{"compound": "tetragonal TiCu", "space_group": "P4/mmm, No. 123", "method": "DFT-PBE", "remark": "doubtful: it includes the strain energy of another functional's geometry", "formation energy [eV per atom]": 0.0, "measured": "TiCu (P4/nmm): formation enthalpy = -22.25 kJ/mol, or -0.1153 eV/atom (calorimetry)"}